Phosphorus incorporated on the oxygen sublattice (site 6 of 6) in Lu4Hf3O12 (space group P-1, triclinic) (1 in 24) was studied in r2SCAN+rVV10, where its net spin magnetization integrated over the cell equals 1 μ_B and its largest single-site spin moment (m_max) equals 0.469 μ_B.
A neutral vacancy on the nitrogen sublattice (site 3 of 5) in Ga5AlN5P (space group Cm, monoclinic) (36-atom cell, from the pure elements) was studied in TM (remark: doubtful: it includes the strain energy of another functional's geometry), where its ΔEf equals 2.37 eV.
Germanium incorporated on the bismuth sublattice (site 1 of 2) in Ni2InBi (space group P-6m2, hexagonal) (1 in 9) was studied in LDA (remark: doubtful: it includes the strain energy of another functional's geometry), where its substitution energy E_sub equals -0.55 eV.
TiAu2 (space group I4/mmm, tetragonal) was studied in PBEsol+DMFT, where its maximum long-time d-shell magnetic moment in the paramagnetic phase equals 0.420 μ_B and its largest instantaneous d-shell moment m_inst equals 1.685 μ_B.
Magnesium incorporated on the titanium sublattice in TiNbGe (space group P4/nmm, tetragonal) (1 in 8) was studied in HSE12, where its density of states within about 0.4 eV of the Fermi energy equals 0.442 states/eV per atom.
A sheet of TaSe2 (space group R-3m) (4 layers) was studied in HSEsol, where its calculated bandgap energy equals 0.00 eV. In the lab, bulk TaSe2 (P63/mmc) shows a band gap of 0 eV (a metal, no gap).
Ge substituting for Al (site 2 of 4) in Al4NP2As (space group Pmm2) (1 in 16) was studied in PBEsol, where its calculated largest energy gap near the Fermi level equals 0.557 eV and its calculated energy gap between occupied and unoccupied states equals 0.000 eV.
Within r2SCAN+D3(BJ)-ATM, neutral zinc on the titanium site (site 2 of 4) in Ti9ZnIn2 (space group P4/mmm, tetragonal) (24-atom cell, from the pure elements) is found to have a ΔEf of 0.14 eV.
Li6AsPS2Se6 (space group Cm, monoclinic) was studied in PBEsol, where its electron effective mass m* equals 1.08 m_e.
Within PBEsol, Ti3MnPd4 (space group P4/mmm, tetragonal) is found to have a formation energy from the elements of -0.54 eV per atom.
Iridium incorporated on the calcium sublattice in monoclinic CaGe2O5 (1 in 4) was studied in r2SCAN, where its substitution energy E_sub equals 9.09 eV.
Within mTASK, selenium incorporated on the phosphorus sublattice in HfZrAsP (space group P6_3mc, hexagonal) (1 in 8) is found to have a density of states within about 0.4 eV of the Fermi energy of 0.253 states/eV per atom.
Within HSE06, the (11-20) surface of BaSr2Ca4 (space group P3m1, trigonal) (4.0 Å film) is found to have an E_vac − EF of 2.63 eV.
Within HSE06, InCrS3 (space group Cmc2_1, orthorhombic) is found to have a directional harmonic mean hole mass ⟨1/mh*⟩⁻¹ of 0.582 m_e and a largest single-site spin moment (m_max) of 3.014 μ_B.
Within LDA, the (100) surface of CoNiSi2 (space group P2_1, monoclinic) (13.2 Å film) (remark: doubtful: it includes the strain energy of another functional's geometry) is found to have a surface formation energy of 2.51 J/m2.
Within PET-OMat-S (machine-learned potential), the (11-20) surface of MgPb2S2Se (space group P3m1, trigonal) (6.1 Å film) is found to have a surface formation energy of 0.48 J/m2.
Al substituting for Mg in Mg6SiO8 (space group Fm-3m) (1 in 12) was studied in r2SCAN, where its substitution energy E_sub equals 3.55 eV.
Within HSE06, the (110) surface of BaCaAu2 (space group P4/mmm, tetragonal) (5.3 Å film) is found to have an E_vac − EF of 2.35 eV.
Within PBEsol, the (100) surface of UAsS (space group I4/mmm, tetragonal) (3.8 Å film) is found to have a density of states within about 0.2 eV of the Fermi energy of 2.168 states/eV per atom, a near-EF spin polarization of 84.82 % and a largest single-site spin moment (m_max) of 1.726 μ_B.
The (100) surface of LaNb2Al4 (space group I4/mmm, tetragonal) (3.5 Å film) was studied in r2SCAN+SOC, where its density of states within about 0.2 eV of the Fermi energy equals 1.194 states/eV per atom.
Within PBEsol, the (11-20) surface of Zn4SSe3 (space group P3m1) (5.9 Å film) is found to have a CBM depth below vacuum of 3.56 eV.
Within HSEsol, an ultrathin sheet of RhTeCl (space group C2/m, monoclinic) (3 layers) is found to have a calculated lowest direct bandgap of 1.786 eV and a directional harmonic mean hole mass ⟨1/mh*⟩⁻¹ of 1.977 m_e. Experimentally, bulk RhTeCl (C2/m) has a band gap of 0.7 eV (295 K, transmission EELS excitation onset).
The (100) surface of HfNi2Cu (space group I4/mmm, tetragonal) (7.5 Å film) was studied in HSE06, where its density of states within about 0.2 eV of the Fermi energy equals 0.594 states/eV per atom.
La2Ni2Au (space group Cmmm, orthorhombic) was studied in HSE06, where its density of states within about 0.4 eV of the Fermi energy equals 0.547 states/eV per atom, its GH equals 22.60 GPa, its VRH-averaged elastic modulus E equals 61.71 GPa and its Poisson's ratio (Voigt–Reuss–Hill average) equals 0.365.
Ta2NbVO10 (space group P-4m2, tetragonal) was studied in TM (remark: doubtful: the cells may differ in a second way, such as a distortion that only some of them made, so their differences needn't come from the stated change), where its ΔE_mix vs. P4/n TaVO5 and P4/n TaNbO5 equals 13.57 meV/atom.
Within PBEsol, the (010) surface of Y2PdCuAl4 (space group Amm2) (10.6 Å film) is found to have a surface formation energy of 1.62 J/m2.
AuInTe2 (space group Pccm, orthorhombic) was studied in HSE06+D3, where its a-axis length equals 5.161 Å, its b-axis lattice constant equals 7.250 Å, its cell parameter along the c axis equals 7.172 Å, its mass density equals 7.016 g/cc, its average nearest-neighbor distance equals 2.640 Å and its avg. interlayer spacing equals 5.161 Å.
Within PBEsol, Cu4Pt4Au (space group Imm2) is found to have a formation energy from the elements of -0.07 eV per atom.
Within r2SCAN, the (100) surface of Cs2PbCl2Br2 (space group I4/mmm, tetragonal) (5.6 Å film) is found to have a calculated lowest direct bandgap of 3.955 eV.
silver tetrathioarsenate (Ag3AsS4) (space group I-42m, tetragonal) was studied in PBEsol, where its calculated lowest direct bandgap equals 0.214 eV.
The (11-20) surface of TaNi2P2 (space group P-3m1, trigonal) (14.6 Å film) was studied in TM, where its E_vac − EF equals 4.77 eV.
Within r2SCAN+SOC, the (101) surface of Sc3Ru2Al (space group P4/mmm) (9.2 Å film) is found to have a density of states within about 0.2 eV of the Fermi energy of 0.694 states/eV per atom.